Computed values

trigonal MgZnO2 (space group P3m1, No. 156), (0001)-plane biaxial strain: +1% | LAK | volume per atom: 12 Å^3/atom
monoclinic BaSc2ZrS4 (space group C2/m, No. 12), (001)-plane biaxial strain: +0.75% | DFT-PBE | mean density of states in a window of roughly ±0.2 eV centred on E_F: 0.419 states/eV per atom | elastic strain energy: 0.983 meV/atom | mean in-plane normal stress in the tension-positive convention: 0.937 GPa
tetragonal HfO2, (001)-plane biaxial strain: +0.5% | DFT-PBEsol | elastic strain energy: 0.918 meV/atom | mean in-plane normal stress in the tension-positive convention: 3.042 GPa
ReSTe (space group P-6m2) | DFT (LDA) | mean density of states in a window of roughly ±0.2 eV centred on E_F: 0.870 states/eV per atom
TiPt2CoSi4 (space group Pm) | DFT-PBE | volume per atom: 15 Å^3/atom
monoclinic CuZr (space group Cm, No. 8) | DFT-PBE | mean density of states in a window of roughly ±0.2 eV centred on E_F: 0.986 states/eV per atom
tetragonal Cs2NaAuCl6 (space group I4/mmm, No. 139) | DFT-PBEsol | conduction-band effective mass: 1.73 m_e
Cd5Ge3O8 (space group Cm) | rVV10 | formation energy: -1.0 eV per atom
monoclinic CuMnO2 (space group C2/m, No. 12) | CHGNet 0.3.0 (machine-learned potential) (remark: not the ground state) | volume per atom: 12 Å^3/atom; vs experimental value: volume 11.38 Å³/atom (diffraction)
MgZn3O4 (space group Amm2), -2.4% uniaxial strain along [010] | PET-OMat-S (machine-learned potential) | volume per atom: 12 Å^3/atom
hexagonal Be (space group P63/mmc, No. 194) | DFT-PBE (remark: doubtful) | lowest zone-center optical phonon frequency (negative if imaginary): 494.4 1/cm
orthorhombic MnCoNi2 (space group Pmmm, No. 47), -1% [001] uniaxial strain | AM05 | mean density of states in a window of roughly ±0.4 eV centred on E_F: 1.297 states/eV per atom | largest atomic spin magnetic moment: 2.798 μB
monoclinic LuScSi2O7 (space group C2, No. 5), (001)-plane biaxial strain: +3% | DFT-PBEsol (remark: doubtful) | directionally averaged hole effective mass (harmonic mean): 2.056 m_e
beta-GaS (space group P63/mmc) | PET-MAD-S 1.6+D3(BJ) (machine-learned potential) | volume per atom: 21 Å^3/atom; vs experimental value: volume 21.57 Å³/atom (diffraction)
BaMgC2O6 (space group R-3c), at 16 GPa | DFT-PBE | volume per atom: 11 Å^3/atom; vs experimental value: BaMgC2O6 (R32) at ambient pressure: volume 12.19 Å³/atom (diffraction)
layered LiNiO2 (space group R-3m), +2.4% biaxial strain in the (0001) plane | WC | magnetic moment per atom: 0.2 μ_B/atom
cubic perovskite BaTiO3, (001)-plane biaxial strain: +3% | GW (G₀W₀@PBE) | calculated E_g^dir: 2.949 eV; vs experimental value: unstrained BaTiO3 (Pm-3m): band gap 3.41 eV (thermal gap from high-temperature equilibrium conductivity (above 600 C), conductivity minimum vs PO2)
zincite (ZnO), +0.75% [11-20] uniaxial strain | DFT-PBEsol | a-axis lattice constant: 3.228 Å | lattice parameter c: 5.204 Å | ρ_calc: 5.726 g/cc | mean nearest-neighbor separation: 1.970 Å | shortest O–neighbor distance in the first coordination shell: 1.970 Å | maximum first-shell bond length around oxygen: 1.977 Å; vs experimental value: unstrained ZnO (hexagonal (6mm), P63mc): density 5.68 g/cm³ (single crystal); unstrained ZnO (wurtzite (B4), P63mc): a = 3.248, c = 5.207 Å (powder, 300 K, energy-dispersive synchrotron XRD)
TaMo7 (space group C2/m) | EAM (force field) | volume per atom: 16 Å^3/atom
hexagonal EuCu5Sn (space group P63/mmc, No. 194) | PBE+U | volume per atom: 17 Å^3/atom
monoclinic TiV3O8 (space group P2/m, No. 10), (001)-plane biaxial strain: +1% | AM05 | mean density of states in a window of roughly ±0.4 eV centred on E_F: 0.514 states/eV per atom | spin polarisation near the Fermi level: 80.33 % | largest atomic spin magnetic moment: 0.924 μB
Ge4SSe3 (space group Pm), at 1 GPa | DFT-HSE06 | calculated E_g^dir: 1.514 eV
monoclinic Bi5SbSe4Te5 (space group Cm, No. 8) | PBE+D3 (remark: doubtful: the gap is so narrow that the bands may be inverted) | directionally averaged hole effective mass (harmonic mean): 0.153 m_e
SnGe7S2Se6 (space group Pm), -0.8% biaxial strain in the (001) plane | rev-vdW-DF2 | conduction-band effective mass: 0.24 m_e